Simulation summary

According to HSE06, tetragonal EuAgSF (space group P4/nmm, #129) has a magnetic moment of 1.75 μB per atom. According to PBEsol, NaScTi2O6 (space group R3) (on the lattice of NaScPb2O6) (remark: doubtful) has a hole effective mass m_h* harmonically averaged over directions of 7.578 m_e. At the WC level, trigonal In₂Al₄As₅Sb (space group P3m1, #156) (remark: doubtful: it includes the strain energy of another functional's geometry) shows an E_form of -0.28 eV atom⁻¹. According to rev-vdW-DF2, Sc2AsTe (space group P63/mmc) has a near-Fermi-level density of states (DOS, window half-width ≈ 0.2 eV) of 0.534 states/eV per atom. According to HSE06, SbGaF6 (space group R-3) has a volume per atom of 15.8 Å³ per atom. According to PET-OMAD-S (machine-learned potential), rhombohedral InSnSb (space group R3m, #160) has a volume per atom of 28.9 Å³ per atom. According to r2SCAN, cubic ReMn₂Ga (space group Fm3̄m, #225) has a Poisson's ratio (Voigt–Reuss–Hill average) of 0.298, a polycrystalline longitudinal sound velocity of 6.065 km s⁻¹, a polycrystalline transverse sound velocity of 3.254 km s⁻¹ and a Debye temperature from elastic wave velocities of 469.7 K. At the PET-OMAD-S (machine-learned potential) level, tetragonal LaAu₄Al₃ (space group P4/mmm, #123) (same cell size and shape as LaAu₄Ga₃) shows a bulk modulus K of 99 GPa. According to PET-OMat-S (machine-learned potential), orthorhombic LaYIr₂Zn (space group Pmmn, #59) (P = 3 GPa) has a volume per atom of 20.7 Å³ per atom. At the HSE06 level, orthorhombic GaB₂N₂P (space group Fmm2, #42) shows a computed energy gap of 2.15 eV. At the DD-RSH-CAM level, monoclinic SiSSe (space group Pm, #6) shows a computed energy gap of 2.34 eV. According to HSE06, orthorhombic KMn₂F₇ (space group Cmmm, #65) has a volume per atom of 14.4 Å³ per atom. As measured, unstrained PuRh3 (Pm-3m) has a volume of 16.51 Å³/atom (diffraction). At the HSE06 level, PuRh3 (space group Pm-3m) (+1.2% biaxial strain in the (111) plane) (remark: doubtful: the cells may be in different spin or electronic states, so their differences needn't come from the stated change) shows a volume per atom of 16.2 Å³ per atom. At the MACE-MPA-0 (machine-learned potential) level, AgMn2GaTe4 (space group I-42m) (remark: not the ground state) shows a bulk modulus K of 38 GPa. At the PBE0 level, GeTeF6 (space group R-3) (at 15 GPa) shows a computed energy gap of 3.93 eV. According to rSCAN, HfRu2Cu (space group P4/mmm) (at 12 GPa) has a volume per atom of 13.8 Å³ per atom. At the PBEsol level, cubic Pd₃Sb (space group Pm3̄m, #221) (same cell size and shape as Ni₃Sb) shows a computed energy gap of 0.00 eV. At the r2SCAN level, orthorhombic BaSr₃Hf₄O₁₂ (space group Amm2, #38) shows a mass density of 7.853 g/cm³, a mean NN distance of 2.189 Å, a unit cell dimension a of 8.183 Å, a cell length b of 8.172 Å, a cell length c of 8.260 Å and a mean bond length between the Hf site and its 6 nearest neighbours of 2.074 Å. At the PBEsol level, trigonal Be₃Zn₃Se₄Te₂ (space group P3m1, #156) shows a conduction-band effective mass of 0.17 m_e. According to LAK, cubic Ni₂GeSe₄ (space group Fd3̄m, #227) (remark: doubtful: it includes the strain energy of another functional's geometry) has an E_form of -0.17 eV atom⁻¹. At the r2SCAN level, rhombohedral ordered Ba₀.₈Ca₀.₂Te (space group R3̄m, #166) shows a conduction-band effective mass of 0.38 m_e. According to mBEEF, monoclinic Al₂Ga₂S₅Se (space group C2, #5) has a computed direct gap E_g,dir of 1.811 eV. At the MACE-MPA-0 (machine-learned potential) level, MnAlSi (space group Pnma) shows a shear modulus (VRH average) of 105.7 GPa, a Young's modulus E in the Hill approximation of 260.9 GPa, a Poisson's ratio (Voigt–Reuss–Hill average) of 0.235, a polycrystalline longitudinal sound velocity of 7.715 km s⁻¹, a polycrystalline transverse sound velocity of 4.541 km s⁻¹ and a Debye temperature from elastic wave velocities of 656.6 K. According to PET-OMat-S (machine-learned potential), tetragonal Ta₂MnPd₉ (space group I4/mmm, #139) (I4/mmm atomic arrangement with 56% mixed pairs) has a volume per atom of 15.5 Å³ per atom. According to PET-OMAD-S (machine-learned potential), monoclinic PdCu₂Sn₄ (space group C2/m, #12) has a minimum optical phonon frequency ω_min at the Γ point (imaginary modes negative) of 63.31 cm-1. According to r2SCAN, tetragonal Au₂AgIn (space group I4/mmm, #139) (remark: doubtful) has an average v_F of 13.15 10⁵ m/s. According to r2SCAN, MgZrZn (space group P4/nmm) has a bulk modulus K of 70 GPa. At the SG4 level, orthorhombic Sn₃HfO₈ (space group C222, #21) (remark: doubtful) shows a hole effective mass m_h* harmonically averaged over directions of 3.099 m_e. According to MACE-MPA-0 (machine-learned potential), rhombohedral TaNbV₂C₃ (space group R3m, #160) has an E_form of -0.49 eV atom⁻¹. According to PET-MAD-S 1.6 (machine-learned potential), tetragonal ZrMo₇ (space group P4/mmm, #123) (remark: without LO-TO splitting) has a highest phonon wavenumber at q = 0 (without LO–TO splitting) of 248 cm-1. According to HSE06+BSE, orthorhombic BaGa₂B₂O₇ (space group Cmcm, #63) has a 589 nm refractive index with excitonic contributions included of 1.825. In the lab, Co (phase not stated) shows an ordered moment of 1.71 μB (for Co, net of 3d and 4s parts, neutron diffraction). According to LDA, dhcp Co (space group P63/mmc) has a near-Fermi-level density of states (DOS, window half-width ≈ 0.2 eV) of 0.940 states/eV per atom, an average v_F of 3.120 10⁵ m/s, a spin polarization near the Fermi level of -61.14 % and a largest local spin magnetic moment μ_spin of 1.605 μB.